Simulation summary

## tetradymite-type Bi2Se2Te, +0.75% (0001) biaxial strain
PET-OMat-S+D3(BJ) (machine-learned potential) results
remark: without LO-TO splitting
ω_max(Γ): 160 cm-1
lab value: unstrained Bi2Se2Te (rhombohedral tetradymite-type, R-3m): highest zone-centre phonon = 159 cm⁻¹ (300 K, polarised micro-Raman)

## β-BaZrP2O8
hybrid DFT (HSE06) results
lowest zone-center optical phonon frequency (negative if imaginary): -38.73 cm-1